Computed values

Within PBEsol, CrHfN2 (P-6m2) is found to have an E_f of -0.99 eV atom⁻¹.

BaMgTi2O6 (R3m) was studied in r²SCAN0, where its calculated minimum direct band gap equals 5.100 eV.

V2W2SeTe7 (P3m1) was studied in rev-vdW-DF2, where its DOS within ~0.4 eV of E_F equals 0.340 states/eV per atom, its spin polarization near the Fermi level equals -16.80 % and its maximum local spin moment equals 0.834 μ_B.

Within SevenNet-0 (machine-learned potential), Co2CuO2S2 (Imma) (under uniaxial strain of +1% in the [001] direction) (remark: doubtful: it relaxed to a cell whose proportions differ from the given one's by over 8%) is found to have a cell volume per atom of 11.3 Å^3/atom.

Within PET-OMat-S (machine-learned potential), In4SbBi3 (Pmma) (under +6.75% shear between [100] and [001]) is found to have an E(ε) − E(0) of 7.651 meV per atom and a shear stress of 1.088 GPa.

Within PBE+U, GaMn2Li3O6 (C2/m) is found to have a maximum local spin moment of 3.820 μ_B.

Within PET-OMAD-S (machine-learned potential), SrBr2 (P42/mnm) (on the lattice of CaBr2) is found to have a lowest optical phonon frequency at Γ (imaginary shown as negative) of -45.26 cm-1.

Sn2Pd3Ag3 (P-6m2) was studied in MACE-MPA-0 (machine-learned potential), where its C44 equals 22.27 GPa, its Poisson's ratio ν_H in the Hill approximation equals 0.373, its speed of sound (longitudinal, polycrystalline) equals 3.598 km/s, its transverse sound velocity v_t of the polycrystalline aggregate equals 1.621 km/s and its Θ_D (elastic) equals 208.4 K.

B2 CuY (pressure: 2 GPa) was studied in SCAN, where its DOS within ~0.2 eV of E_F equals 0.534 states/eV per atom and its average band velocity magnitude at E_F equals 6.461 10⁵ m/s.

Within r2SCAN, GaSrGeH (P3m1) (biaxially strained by +1% in the (10-10) plane) is found to have a lowest optical phonon frequency at Γ (imaginary shown as negative) of 111.2 cm-1.

3C-metallic silver was studied in LDA, where its compression modulus equals 136 GPa. In experiments on it, the bulk modulus is 105 GPa.

silver monoiodide-IV (biaxially strained by +3% in the (001) plane) was studied in PBE+D3(BJ), where its lowest optical phonon frequency at Γ (imaginary shown as negative) equals 17.80 cm-1.

Within PET-OMat-S (machine-learned potential), A15 triniobium germanide is found to have a Hill shear modulus of 62.75 GPa, an E_VRH of 166.6 GPa, a C11 of 256.0 GPa, a C12 of 113.1 GPa, a C44 of 57.56 GPa and a Poisson's ratio ν_H in the Hill approximation of 0.327.

diamond cubic elemental silicon (Fd-3m) was studied in HSEsol, where its calculated electronic band gap equals 1.09 eV. When it is measured, the band gap is 1.11 eV (diamond structure).

Within PBEsol, PbSi5C3Ge3 (Pm) is found to have a DOS within ~0.4 eV of E_F of 0.301 states/eV per atom.

Within PBE, MgY2Se4 (Fd-3m) (remark: doubtful: it includes the strain energy of another functional's geometry) is found to have an E_f of -1.72 eV atom⁻¹.

PtZrSi (Pnma) was studied in PBEsol, where its cell parameter a equals 6.583 Å, its b-axis length equals 3.887 Å, its lattice constant c equals 7.536 Å, its ρ equals 10.83 g/cm3, its average nearest-neighbour interatomic distance equals 2.563 Å and its shortest Si–neighbor distance in the first coordination shell equals 2.470 Å. Experimentally, it has a = 6.597, b = 3.902, c = 7.539 Å (quoted from experiment, on the paper's own axes).

Within PBEsol, NbScSi4 (F222) is found to have a cell volume per atom of 15.0 Å^3/atom.

Hg3S2Te (P3m1) was studied in r2SCAN, where its Hill shear modulus equals 12.29 GPa, its E_VRH equals 34.05 GPa, its C11 equals 71.41 GPa, its C12 equals 39.45 GPa, its C13 equals 35.61 GPa and its C33 equals 79.92 GPa.

Within SevenNet-l3i5 (machine-learned potential), Mg2PtZn (P4/mmm) (remark: doubtful: it relaxed to a cell whose proportions differ from the given one's by over 8%) is found to have a cell volume per atom of 16.9 Å^3/atom.

MgSn5O6 (P4mm) (biaxially strained by +0.75% in the (001) plane) was studied in HSE06@PBE, where its calculated electronic band gap equals 1.04 eV.

Within r2SCAN, Ag3CuNi2Sn2 (Pm) (+2% uniaxial strain along [001], other dimensions held) (remark: doubtful: the average over energy may be far from the value at the Fermi level itself, and can even change the other way) is found to have a DOS within ~0.2 eV of E_F of 0.428 states/eV per atom.

Within PBE+U, Cr2ZnCo3O8 (C2) is found to have a net magnetization of 0.00 μ_B/atom.

Ga4N3P (P-6m2) was studied in PBE+D3(BJ), where its E_f equals 0.27 eV atom⁻¹.